RbCeTe2 (R-3m): calculated and measured properties

Lattice constant c
- experiment: 25.401 Å (alpha-NaFeO2 type delafossite, 300 K, synchrotron x-ray and neutron powder co-refinement)
- experiment: 25.336 Å (single crystal, single-crystal X-ray diffraction)
- calculated, PBEsol: 25.17 Å

Volume
- experiment: 39.57 Å³/atom (diffraction)
- calculated, r²SCAN+rVV10: 39.74 Å³/atom
- calculated, PBE: 41.01 Å³/atom
- calculated, PBEsol: 38.44 Å³/atom
- calculated, PET-OMat-S (machine-learned potential): 41.09 Å³/atom
- calculated, r²SCAN: 40.71 Å³/atom

Lattice constant a
- experiment: 4.656 Å (powder, synchrotron X-ray and neutron co-refinement)
- experiment: 4.652 Å (single crystal, single-crystal X-ray diffraction)
- calculated, PBEsol: 4.601 Å